r2SCAN gives LaPt2 (Fd-3m) (on the lattice of YPt2) a λep of 0.196 and a mean free path of electrons at 300 K of 10.32 nm.
r2SCAN predicts that cubic Laves phase LuAl2 (Fd-3m) has a λep of 0.354 and a mean free path of electrons at 300 K of 7.869 nm.
PBEsol gives α-NiS (ε_[1-100] = -1.6%, uniaxial) a λep of 0.764 and a mean free path of electrons at 300 K of 3.088 nm.
PBEsol gives B2 ScAg (Pm-3m) a λep of 0.386 and a mean free path of electrons at 300 K of 4.931 nm.
r2SCAN gives α-Ca a λep of 0.125 and a mean free path of electrons at 300 K of 24.56 nm.
PBEsol predicts that CsCl-type PdCa (Pm-3m, no. 221) has a λep of 0.134 and a mean free path of electrons at 300 K of 22.06 nm.
PBEsol predicts that fcc Cu (at 12 GPa) has a λep of 0.105 and a mean free path of electrons at 300 K of 45.90 nm. Measurements on Cu (Fm-3m) at ambient pressure find an electron–phonon coupling constant of 0.13 (tunnelling).
PBEsol gives rocksalt ScP (Fm-3m, no. 225) (at 8 GPa) a λep of 0.113 and a mean free path of electrons at 300 K of 34.54 nm.
PBEsol gives TaW2Nb (F-43m) (remark: doubtful) a λep of 0.390.
PBEsol gives B2 AlRu (Pm-3m) a λep of 0.369 and a mean free path of electrons at 300 K of 8.809 nm.
r2SCAN gives beta-AlLi (at 10 GPa) a λep of 0.179 and a mean free path of electrons at 300 K of 19.06 nm.
r2SCAN predicts that L12 Al3Hf has a λep of 0.378 and a mean free path of electrons at 300 K of 11.36 nm.
r2SCAN gives NaTl-type CdLi a λep of 0.409 and a mean free path of electrons at 300 K of 13.05 nm.
PBEsol gives NbRh3 (Pm-3m) a λep of 0.241 and a mean free path of electrons at 300 K of 13.36 nm.
PBEsol predicts that B19 IrW has a λep of 0.434 and a mean free path of electrons at 300 K of 8.445 nm.
PBEsol predicts that CsCl-type OsTi has a λep of 0.096 and a mean free path of electrons at 300 K of 54.92 nm.
PBEsol predicts that 1T-PdTe2 (ε_[11-20] = -1.5%, uniaxial) has a λep of 0.521 and a mean free path of electrons at 300 K of 8.080 nm. In the lab, unstrained PdTe2 (P-3m1) shows an electron–phonon coupling constant of 0.572 (by McMillan's formula, McMillan equation).
PBEsol predicts that Be (P63/mmc) (-1.5% biaxial strain in the (10-10) plane) has a λep of 0.172 and a mean free path of electrons at 300 K of 62.72 nm. Experiment gives unstrained Be (P63/mmc) an electron–phonon coupling constant of 0.24 (recommended thermodynamic lambda).
r2SCAN predicts that L12 InPt3 has a λep of 0.431 and a mean free path of electrons at 300 K of 5.662 nm.
r2SCAN predicts that rocksalt ZrN (Fm-3m, no. 225) has a λep of 0.857 and a mean free path of electrons at 300 K of 4.722 nm. When it is measured, the electron–phonon coupling constant is 0.67.
r2SCAN gives Pd (Fm-3m, no. 225) (at 6 GPa) a λep of 0.368 and a mean free path of electrons at 300 K of 8.514 nm.
PBEsol predicts that L12 Ag3Mg (Pm-3m) has a λep of 0.180 and a mean free path of electrons at 300 K of 29.08 nm.
r2SCAN predicts that Heusler AlRu2Ti (Fm-3m, no. 225) has a λep of 0.520 and a mean free path of electrons at 300 K of 4.010 nm.
r2SCAN predicts that Ni3Si (Pm-3m) (at 3 GPa) (remark: doubtful) has a λep of 0.122 and a mean free path of electrons at 300 K of 9.506 nm.
PBEsol gives In (I4/mmm, no. 139) (ε_[100] = -2.4%, uniaxial) a λep of 0.900 and a mean free path of electrons at 300 K of 9.826 nm. In experiments on unstrained In (fct, I4/mmm), the electron–phonon coupling constant is 0.834 (tunnelling spectroscopy).
r2SCAN gives AuIn2 (Fm-3m) a λep of 0.410 and a mean free path of electrons at 300 K of 15.05 nm.
r2SCAN predicts that B2 LaMg has a λep of 0.630 and a mean free path of electrons at 300 K of 2.915 nm.
PBEsol predicts that NiMoWNb (F-43m, no. 216) (remark: doubtful) has a λep of 1.318 and a mean free path of electrons at 300 K of 1.179 nm.
r2SCAN gives Nb (Im-3m) a λep of 1.585 and a mean free path of electrons at 300 K of 2.377 nm. Measurements on it find an electron–phonon coupling constant of 0.98 (tunnelling).
r2SCAN predicts that Zn2Hf (Fd-3m, no. 227) (at the lattice parameters of HfW2) has a λep of 0.813 and a mean free path of electrons at 300 K of 1.867 nm.
PBEsol gives Rb (Fm-3m) a λep of 0.139 and a mean free path of electrons at 300 K of 22.09 nm.
PBEsol gives body-centered cubic W (remark: doubtful) a λep of 0.299. As measured, it has an electron–phonon coupling constant of 0.26 (femtosecond pump-probe reflectivity).